Computed values

1. L10 NiAu: DFT-PBE volume 14.4 Å³/atom
2. BaSn3 (P63/mmc, #194): DFT (LDA) volume 29.4 Å³/atom; vs measured: volume = 30.93 Å³/atom (120 K, diffraction)
3. ordered Hf0.5Ti0.5Si (Pmc21, #26): DFT-PBE volume 16.1 Å³/atom
4. Si2GeO6 (C222, #21): SevenNet-0 (machine-learned potential) volume 14.9 Å³/atom
5. TiVSi4 (Amm2, #38): PET-OMat-S (machine-learned potential) volume 13.7 Å³/atom
6. Y2Ni2SiTe (R3m, #160): DFT-PBE volume 20.2 Å³/atom
7. IrCuAl2 (Cmme, #67): DFT-PBE volume 13.6 Å³/atom
8. MgZnGe2O6 (R3): MACE-MPA-0 (machine-learned potential) volume 10.2 Å³/atom